{"compound": "ordered AlAs0.25P0.75", "space_group": "P-43m, cubic", "system": "ε_biax = -0.75% in the (111) plane", "method": "MACE-MPA-0 (machine-learned potential)", "strain energy Es [meV per atom]": 1.464, "mean in-plane stress σ∥ (positive = tensile) [GPa]": -1.483}
{"compound": "ordered W0.5Mo0.5N", "space_group": "P3m1, trigonal", "method": "r²SCAN", "remark": "doubtful: the k-mesh, or the interpolation on it, may be too coarse", "mean Fermi velocity ⟨vF⟩ [10⁵ m/s]": 3.698}
{"compound": "monoclinic VAg3O4", "measured": "static permittivity 13 (polycrystal, 92% dense, 298 K, AC impedance spectroscopy)", "method": "PBEsol", "remark": "doubtful", "total (electronic + ionic) dielectric constant": 11.9}
{"compound": "Nb3CoS6", "space_group": "P6322, hexagonal", "method": "WC", "N(E) within ~0.4 eV of EF [states/eV per atom]": 0.480}
{"compound": "NaMgF3", "space_group": "Pm-3m", "measured": "NaMgF3 (Pnma): volume 11.25 Å³/atom (250 K, diffraction)", "method": "PET-MAD-S 1.6+D3(BJ) (machine-learned potential)", "average volume per atom [Å³ per atom]": 11.6}
{"compound": "InSbSeTe2", "space_group": "R3m, rhombohedral", "system": "ε_[1-100] = -0.75%, uniaxial", "method": "PET-OMat-S+D3(BJ) (machine-learned potential)", "strain energy Es [meV per atom]": 0.235, "uniaxial normal stress (compression negative) [GPa]": -0.341}
{"compound": "AlNbHfY", "space_group": "Pmm2, orthorhombic", "method": "PET-OMat-S (machine-learned potential)", "formation enthalpy [eV atom⁻¹]": 0.01}
{"compound": "Sn2Au", "space_group": "I4/mmm, tetragonal", "system": "ε_biax = -2.4% in the (001) plane", "method": "revPBE", "remark": "doubtful: the k-mesh, or the interpolation on it, may be too coarse", "N(E) within ~0.2 eV of EF [states/eV per atom]": 0.345, "mean Fermi velocity ⟨vF⟩ [10⁵ m/s]": 9.684}
{"compound": "Sn2CuAg5", "space_group": "Pmm2, orthorhombic", "system": "ε_[100] = +0.75%, uniaxial", "method": "MACE-MPA-0 (machine-learned potential)", "average volume per atom [Å³ per atom]": 18.7}
{"compound": "TaLi7O6", "space_group": "R3, rhombohedral", "method": "HSE06@PBE", "calculated energy band gap [eV]": 6.38}
{"compound": "ordered Ba0.5Sr0.5F2", "space_group": "P4/mmm, tetragonal", "system": "ε_biax = +1% in the (100) plane", "method": "PBE", "unit-cell parameter c [Å]": 6.168, "crystal density [g cm⁻³]": 4.423, "mean nearest-neighbor separation [Å]": 2.600, "shortest bond length from Ba to its first coordination sphere [Å]": 2.680, "longest center-to-vertex distance in the Ba coordination polyhedron [Å]": 2.702, "strain along the (100) plane normal [%]": -0.912}
{"compound": "LaNiHgSi", "space_group": "Cmmm", "system": "+1% biaxial strain in the (001) plane", "method": "PBE", "calculated energy band gap [eV]": 0.00}
{"compound": "MgHgSeTe", "space_group": "R3m", "method": "SevenNet-0 (machine-learned potential)", "lowest zone-centre optic mode frequency (negative when imaginary) [cm⁻¹]": 41.59}
{"compound": "B3 ZnO", "measured": "band gap 3.27 eV (zinc blende)", "method": "PBE+D3(BJ)", "calculated energy band gap [eV]": 0.69}
{"compound": "Sn4Cu", "space_group": "Ccce, orthorhombic", "system": "ε_biax = -1.5% in the (010) plane", "method": "PBEsol", "remark": "doubtful: the k-mesh, or the interpolation on it, may be too coarse", "average volume per atom [Å³ per atom]": 22.8}
{"compound": "Zn2AsI", "space_group": "P-6m2, hexagonal", "method": "PBE", "average volume per atom [Å³ per atom]": 23.2}
{"compound": "TaVC2", "space_group": "R-3m, rhombohedral", "system": "ε_biax = -0.5% in the (0001) plane", "method": "PBE", "N(E) within ~0.2 eV of EF [states/eV per atom]": 0.411, "mean Fermi velocity ⟨vF⟩ [10⁵ m/s]": 4.845, "strain energy Es [meV per atom]": 1.068, "mean in-plane stress σ∥ (positive = tensile) [GPa]": -3.258}
{"compound": "CrNaCsO3", "space_group": "Cmcm, orthorhombic", "method": "PBE+U", "magnetic moment per atom [μB per atom]": 0.33}
{"compound": "Ga2AlN3", "space_group": "P3m1", "system": "+1.6% biaxial strain in the (10-10) plane, other dimensions held", "measured": "Ga2AlN3 (alloy, P63mc): band gap 4.09 eV (film, photoluminescence peak)", "method": "HSE06@PBE", "calculated Eg (direct) [eV]": 3.362}
{"compound": "ordered Hf0.25Ti0.75O2", "space_group": "C2/m, monoclinic", "system": "ε_biax = +2% in the (100) plane", "method": "PBEsol", "remark": "doubtful", "strain energy Es [meV per atom]": 8.626}
{"compound": "C", "system": "2D slab", "method": "LAK", "average in-plane Young's modulus of the sheet [N/m]": 364.9}
{"compound": "NbReTe4", "space_group": "P3m1, trigonal", "system": "under an applied pressure of 6 GPa", "method": "rev-vdW-DF2", "average volume per atom [Å³ per atom]": 23.0}
{"compound": "WO3", "space_group": "Pm-3m", "system": "+0.75% biaxial strain in the (110) plane", "method": "rVV10", "lowest zone-centre optic mode frequency (negative when imaginary) [cm⁻¹]": -292.4}
{"compound": "ZrO2", "space_group": "P42/nmc, tetragonal", "system": "ε_biax = -1.5% in the (001) plane", "measured": "unstrained ZrO2 (tetragonal, P42/nmc): band gap 5.78 eV (direct)", "method": "HSE06", "calculated energy band gap [eV]": 5.81}
{"compound": "rhombohedral Sb", "space_group": "R-3m", "system": "+0.75% biaxial strain in the (0001) plane", "method": "PBEsol", "strain along the (0001) plane normal [%]": -0.800}
{"compound": "Ti3VSi3Ge", "space_group": "Pm, monoclinic", "method": "PBEsol", "crystal density [g cm⁻³]": 5.150, "mean nearest-neighbor separation [Å]": 2.546, "a [Å]": 4.302, "b [Å]": 3.531, "unit-cell parameter c [Å]": 7.472, "angle β between the conventional lattice vectors a and c [deg]": 93.34}
{"compound": "delafossite AgAlO2", "space_group": "R-3m", "measured": "AgAlO2 (P63/mmc): volume 11.09 Å³/atom (diffraction)", "method": "PBEsol+D3", "average volume per atom [Å³ per atom]": 10.9}
{"compound": "CaMo6S8", "space_group": "R-3, rhombohedral", "system": "ε_[0001] = -1.6%, uniaxial", "measured": "unstrained CaMo6S8 (rhombohedral, R-3): a = 9.19, c = 11.29 Å (hexagonal axes)", "method": "PBEsol", "a [Å]": 9.108, "unit-cell parameter c [Å]": 11.11, "crystal density [g cm⁻³]": 5.445, "mean nearest-neighbor separation [Å]": 2.408, "shortest bond length from Mo to its first coordination sphere [Å]": 2.375, "longest center-to-vertex distance in the Mo coordination polyhedron [Å]": 2.737}
{"compound": "ordered Ge0.1875Si0.8125", "space_group": "Cm, monoclinic", "system": "ε_[100] = -1%, uniaxial", "method": "GFN1-xTB (tight binding)", "calculated energy band gap [eV]": 0.38}
{"compound": "Co4TiSc", "space_group": "F-43m, cubic", "method": "PBEsol", "formation enthalpy [eV atom⁻¹]": -0.35}
{"compound": "PtPd2NiSi4", "space_group": "Pm", "method": "r²SCAN", "formation enthalpy [eV atom⁻¹]": -0.54}
{"compound": "SnGe3", "space_group": "P-4m2", "system": "-1% uniaxial strain along [110]", "method": "PBEsol", "average volume per atom [Å³ per atom]": 25.5}